First-principles data

compound & space group & system & method & remark & result & measured \\
\hline
MgV₂HfO₆ & R3, no. 146 & - & PBE0-1/3 & doubtful & theoretical widest band gap in the vicinity of the Fermi level 4.405 eV & - \\
CuSiO₃ (copper metasilicate) & Pmma, no. 51 & - & mBJ & not the ground state; doubtful & theoretical widest band gap in the vicinity of the Fermi level 3.244 eV & CuSiO3 (dehydrated dioptase, R-3): band gap 3.52 eV (powder, 300 K, UV-VIS reflectance) \\
Cs₂SrMgBi₂ & P-4m2, no. 115 & Ag_Mg center, 1 in 4 & r²SCAN+D4 & - & theoretical widest band gap in the vicinity of the Fermi level 0.816 eV; theoretical E_gap (HOMO-LUMO) 0.000 eV & - \\
cubic barium zirconate & Pm-3m, no. 221 & - & HISS & - & theoretical widest band gap in the vicinity of the Fermi level 5.550 eV; theoretical E_gap (HOMO-LUMO) 5.550 eV & band gap 4.74 eV (cubic perovskite, UV-visible transmittance) \\
ordered Sc₀.₆₂₅Al₀.₃₇₅N & P-4, no. 81 & - & TPSSh & - & theoretical widest band gap in the vicinity of the Fermi level 3.266 eV; theoretical E_gap (HOMO-LUMO) 3.266 eV & - \\
AgAuS₂ & P2₁/c, no. 14 & - & GW (G0W0 from r²SCAN) & doubtful: the k-points may have missed a band edge, or a crossing of bands & theoretical widest band gap in the vicinity of the Fermi level 1.303 eV; theoretical E_gap (HOMO-LUMO) 1.303 eV & - \\
Sc3GaO6 & R-3 & - & HSE06 & - & theoretical widest band gap in the vicinity of the Fermi level 6.270 eV; theoretical E_gap (HOMO-LUMO) 6.270 eV & - \\
Ga5Al3P3As5 & P3m1 & neutral Ga interstitial, 48-atom cell & HSE06 & doubtful: the moment doesn't fit the electron count, so bands are partly filled on this k-mesh & theoretical widest band gap in the vicinity of the Fermi level 1.417 eV; theoretical E_gap (HOMO-LUMO) 0.000 eV; M_tot per cell 0.500 μB; maximum local spin moment 0.046 μB & - \\
InAl6P4As3 & R3m & - & HSE06 & - & theoretical widest band gap in the vicinity of the Fermi level 1.878 eV; theoretical E_gap (HOMO-LUMO) 1.878 eV & - \\
Ba₂Bi₂O₂Se₃ & C2/m, no. 12 & Ge_Bi center, 1 in 6 & HSE06 & - & theoretical widest band gap in the vicinity of the Fermi level 1.448 eV; theoretical E_gap (HOMO-LUMO) 0.000 eV & - \\
Cd₂Zn₅S₅Te₂ & R3m, no. 160 & neutral V_Te center (site 2 of 2), 42-atom cell & r²SCAN & - & theoretical widest band gap in the vicinity of the Fermi level 0.570 eV; theoretical E_gap (HOMO-LUMO) 0.570 eV & - \\
GaAlB2As4 & Amm2 & - & DD-r²SCANH & - & theoretical widest band gap in the vicinity of the Fermi level 1.279 eV; theoretical E_gap (HOMO-LUMO) 1.279 eV & - \\